Simulation summary

formula, symmetry, case, theory, remark, result, expt.
Ti4CoCu8Al3, "P4/mmm, tetragonal", at 4 GPa, r2SCAN meta-GGA, -, change in volume -2.646 %, -
C10H4N4S4, "P2_1/c, monoclinic", -, HSE06+D3, -, mean electron effective mass 3.83 m_e, -
Pb3CdSe2Te2, R-3m, +1.5% biaxial strain in the (11-20) plane, B3PW91, -, calculated smallest direct gap 1.627 eV, -
C5FeO5, "C2/c, monoclinic", +2% (001) biaxial strain, PET-OMat-S+D3(BJ) (machine-learned potential), -, volume 16.2 Å³/atom, unstrained C5FeO5 (C2/c): volume 16.01 Å³/atom (diffraction)
ZrAgSn, "P-62m, hexagonal", -, HSE06 hybrid DFT, -, calculated band gap 0.00 eV, -
thiourea (CH4N2S) phase VI, "Pnma, orthorhombic", at 6 GPa, r²SCAN+D3(BJ), -, lattice constant a 6.366 Å; lattice constant b 23.73 Å; lattice constant c 5.301 Å; density 1.894 g/cm³; mean distance to the nearest neighbour 1.138 Å; shortest distance from N to its first shell of neighbours 1.011 Å, -
BaWSe3, "Pm-3m, cubic", -, DFT (PBEsol), -, volume 24.7 Å³/atom, -
InGa6P5As2, "R3m, rhombohedral", -, DFT (PBEsol), -, hole mass (harmonic mean over directions) 0.215 m_e, -
AgSnSb, "P3m1, trigonal", -, vdW-DF2, -, volume 30.2 Å³/atom, -
SiSb4S7, "P-3m1, trigonal", -, DFT-LDA, doubtful: it includes the strain energy of another functional's geometry, formation energy -0.29 eV/atom, -
Pt5Ni2, "I4/mmm, tetragonal", "ε_[110] = +1%, uniaxial", r2SCAN meta-GGA, -, net magnetic moment 0.45 μB/atom, -
HfZr2NiSi4, "Pm, monoclinic", -2.25% (010) biaxial strain, DFT (PBEsol), -, "density of states within about 0.2 eV of the Fermi level 0.490 states/eV per atom; energy relative to the unstrained cell 10.53 meV/atom; mean in-plane stress, positive in tension -4.745 GPa", -